Simulation summary

trigonal Sn2PtS4Se2 (P-3m1) by rev-vdW-DF2 => calculated band gap Eg 0.30 eV
monoclinic AlBP2 (C2/m) by rev-vdW-DF2 => volume per atom 14.6 Å3/atom
diamond (C) by rev-vdW-DF2 => volume per atom 5.7 Å3/atom [measured: volume = 5.67 Å³/atom (323 K, diffraction)]
rhombohedral Nb5CN4 (R-3m) by PBEsol => ΔEf -1.07 eV/atom
tetragonal ordered In0.25Ga0.25Al0.5P (P-4m2) by PBE => volume per atom 22.1 Å3/atom
orthorhombic Ba3Ti2ZrO9 (Cmmm), (001) biaxial strain, ε∥ = -2.4%, ε⊥ = 0 by r2SCAN => conduction-band effective mass 0.66 mₑ
trigonal K5Ag3 (P3m1) by PBE => average DOS within approximately ±0.2 eV of the Fermi level 0.514 states/eV per atom
trigonal Hf2NbO6 (P-3m1) by LDA => calculated band gap Eg 0.00 eV
orthorhombic SnPtS4 (Imma), +3% shear, axes [100] and [010] by PBEsol => average nearest-neighbor distance 2.409 Å, minimum first-shell coordination distance d_min of Sn 2.552 Å, distance from Sn to its farthest first-shell neighbor 2.586 Å
orthorhombic HfNiSi2 (Pmn2_1) by PBE => ΔEf -0.56 eV/atom
trigonal Au3Pd4Sn2 (P-3m1) by PET-OMat-S (machine-learned potential) => volume per atom 20.8 Å3/atom
rutile TiO2 (P42/mnm), +0.5% biaxial strain in the (001) plane by r²SCAN+D3(BJ) (remark: without LO-TO splitting) => top zone-centre optical mode 812 1/cm [measured: unstrained TiO2 (rutile, P42/mnm): highest zone-centre phonon = 826 cm⁻¹ (single crystal, B2g mode)]